First-principles data

Formula	Symmetry	Case	Theory	Remark	Result	lab value
Zr2CSb	P6_3/mmc	-	PBEsol	-	lowest optical-branch frequency at the BZ center (negative for an imaginary mode) 80.37 1/cm	-
Zn8S5Te3	P3m1	-	Stillinger-Weber (force field)	-	lowest optical-branch frequency at the BZ center (negative for an imaginary mode) 28.78 1/cm	-
ordered ZnS0.4Se0.6	Imm2	uniaxial [010] strain of +2.4%	r2SCAN	-	longest S–neighbour distance in the first coordination sphere 2.362 angstrom; mean transverse normal strain -0.707 %	-
eta-Sn4Au	Ccce	+1.6% biaxial strain parallel to (010)	SevenNet-l3i5 (machine-learned potential)	-	mean atomic volume 26.6 A^3/atom	unstrained Sn4Au (Aea2): volume = 24.84 Å³/atom (diffraction)
Ni2P	Fm-3m	-	r2SCAN+rVV10	-	mean atomic volume 11.6 A^3/atom	Ni2P (P-62m): volume = 11.17 Å³/atom (diffraction)
Mn3CoB2	Fmm2	-	HSE06	doubtful	E_form -0.02 eV/atom	-
Y3LaSe8	Cm	-	HSE06	doubtful: the cell and its end members may not have kept one structure	mixing enthalpy with respect to C2/m LaSe2 and C2/m YSe2 7.281 meV per atom	-
Ru2CaGeP	I4mm	-	PET-OMat-S (machine-learned potential)	-	lowest optical-branch frequency at the BZ center (negative for an imaginary mode) 145.6 1/cm	-
cubic HgTe	F-43m	-4.5% biaxial strain parallel to (001)	Stillinger-Weber (force field)	-	lowest optical-branch frequency at the BZ center (negative for an imaginary mode) 172.1 1/cm	-
Al2GaP2As	Imm2	-	r2SCAN	-	E_form -0.63 eV/atom	-
BeSiSb2	I-42d	-	AM05	-	mean atomic volume 24.4 A^3/atom	-
LiSe5S3	P1	-	BEEF-vdW	doubtful: this method may have relaxed the cell to another structure than the given one	DOS within ~0.4 eV of EF 0.222 states/eV per atom	-
Ta4Mo	C2/m	-	r2SCAN	-	room-temperature resistivity 19.1 μΩ·cm	-
Al4CO4	Cmc21	-1% uniaxial strain along [010]	PBEsol	without LO-TO splitting	highest Γ-point phonon frequency 895 1/cm	-
PdRhO2	R-3m	uniaxial [11-20] strain of -1%	PBEsol	without LO-TO splitting	highest Γ-point phonon frequency 673 1/cm	unstrained PdRhO2 (delafossite, R-3m): highest zone-centre phonon = 664 cm⁻¹ (A1g, highest of Raman-active modes only, Raman scattering)
K2GeClBr3	Immm	-	HSE06	-	computed energy gap 1.75 eV	-
Cu2PbSrAs2	P-3m1	-	HSE12	without LO-TO splitting	highest Γ-point phonon frequency 191 1/cm	-
ordered Mo0.25W0.75O3	P1	-	PBEsol	-	average electronic part of the relative permittivity 6.049; n_avg (long-wavelength limit, mean over directions) 2.459	-
AlGa3In2Sb6	P3m1	-	MS1	-	mean atomic volume 31.2 A^3/atom	-
B3 MgSe	-	-0.75% biaxial strain parallel to (110)	r2SCAN	-	volumetric mass density 3.302 g/cm³; mean distance to the closest neighbouring atom 2.562 angstrom; shortest Se–neighbor distance in the first coordination shell 2.562 angstrom; longest Se–neighbour distance in the first coordination sphere 2.568 angstrom; relative change in the (110) interplanar spacing 0.681 %	unstrained MgSe (rock salt, Fm-3m): density = 4.21 g/cm³
In3NiCu	P3m1	-	LDA	-	E_form -0.14 eV/atom	-
RhRuHf2	Fm-3m	-	PBEsol	-	DOS within ~0.2 eV of EF 0.740 states/eV per atom; Voigt–Reuss–Hill shear modulus 51.12 GPa; polycrystalline Young's modulus (Hill) 141.6 GPa; elastic stiffness constant C11 245.6 GPa; elastic stiffness constant C12 185.5 GPa; elastic stiffness constant C44 73.00 GPa	-
AgCaSCl	R-3m	in the unit cell of CaAgSeCl	PET-OMat-S+D3(BJ) (machine-learned potential)	without LO-TO splitting	highest Γ-point phonon frequency 279 1/cm	-
Sn2TiS3Se3	P3m1	-	HSE06+D3(BJ)	-	lowest optical-branch frequency at the BZ center (negative for an imaginary mode) 25.86 1/cm	-